scheelite-type NH4ReO4 (I41/a): calculated and measured properties

Volume
- calculated, r2SCAN+rVV10: 10.81 Å³/atom
- expt.: 11.16 Å³/atom (20 K, diffraction)
- expt.: 11.18 Å³/atom (140 K, diffraction)

Density
- calculated, r2SCAN+rVV10: 4.12 g/cm³
- expt.: 3.97 g/cm³ (298 K)

Formation energy
- calculated, r2SCAN+rVV10: -1.185 eV/atom
- expt.: -945.6 kJ/mol, or -0.98 eV/atom (formation enthalpy, 298 K)